DFT results

## GaAlAs$_2$ [#216]
DFT (PBEsol) results
computed band gap: 0.80 eV

## CaAg [#63]
r2SCAN meta-GGA results
cell volume per atom: 26.9 A^3/atom
experiment: volume = 27.22 Å³/atom (diffraction)

## WMo [Pmm2], +1.2% uniaxial strain along [010]
r2SCAN meta-GGA results
near-Fermi-level density of states (DOS, window half-width ≈ 0.2 eV): 0.479 states/eV per atom

## WMo$_3$Se$_8$ [#25]
GFN1-xTB (tight binding) results
remark: doubtful
m$_e$*: 1.11 m0

## Sn5SSe4 [Immm]
r2SCAN meta-GGA results
calculated density: 5.851 g/cm^3
average distance from each atom to its closest neighbor: 2.971 Å
a-axis lattice constant: 4.226 Å
unit-cell edge length b: 5.983 Å
c-axis length: 21.13 Å
average Sn-site bond length (6 nearest neighbors): 2.990 Å

## Fe$_2$CoPd [#123]
PET-OMat-S (machine-learned potential) results
cell volume per atom: 12.7 A^3/atom

## HfZr$_3$O$_8$ [#25], (100) plane strained biaxially by +1.6%, remaining dimensions unchanged
optB88-vdW results
computed band gap: 4.12 eV

## SnS [Pnma], +2% uniaxial strain along [001], other dimensions held
HSE06@PBE results
computed band gap: 1.02 eV
experiment: unstrained SnS (Pnma): band gap = 1.06 eV (single crystal, 300 K, indirect, XPS and IPES)